Experiment gives YAs (Fm-3m) a volume of 24.21 Å³/atom (diffraction). When rock-salt YAs is calculated with DFT (r2SCAN), the V/N is 24.7 Å3/atom.